Calculated properties

HSE gives KCu3S2 [Fd-3m] a calculated E_gap of 2.60 eV. Experiment gives KCu3S2 (C2/m) a band gap of 1.46 eV (powder, UV-vis absorption).

r2SCAN, without spin-orbit coupling, over all directions predicts that LiMgZnAlS4 [I-4] has an electron effective mass of 0.41 m₀.

DD-r2SCANH with spin-orbit coupling predicts that Al2Hf2O7 [Fd-3m] has a lowest direct band-to-band transition energy minus band gap in DD-r2SCANH of 0.01 eV.

r²SCAN predicts that AcAl2 [P6/mmm] (elements: metals) (remark: another defect is cheaper) has a minimum site-exchange energy of two unlike atoms of 4.43 eV.

r²SCAN gives the point defect V_Se^{0} in BaPdSe [Cmcm] a vacancy-induced change in total magnetic moment of 0.00 μB.

r²SCAN gives chalcopyrite BeGeP2 a calculated lowest direct bandgap of 1.54 eV.

r2SCAN+rVV10 gives La8Pb5Sb [I-4] a formation energy of -0.92 eV atom⁻¹.

r²SCAN gives ordered K0.5Li0.5S2 [C2/c] a rigidity modulus of 5 GPa and a Young's modulus of elasticity of 13 GPa.

r²SCAN gives the (10-1) surface of TbB3O6 [C2/c] an E_surf of 0.54 J/m².

HSE gives RbBi3O5 [P21/c] a calculated E_gap of 4.01 eV.

r²SCAN gives Pd3B2 [Ia-3] a density of 8.86 g/cc, a ΔE vs. competing phases of 174 meV atom⁻¹, a cohesive energy Ec of 5.00 eV atom⁻¹ and a density of states at the Fermi level of 0.22 per eV per atom.

r²SCAN predicts that Bi5Nb3O16(111) surface [P2] (remark: may be polar) has an E_surf of 0.94 J/m².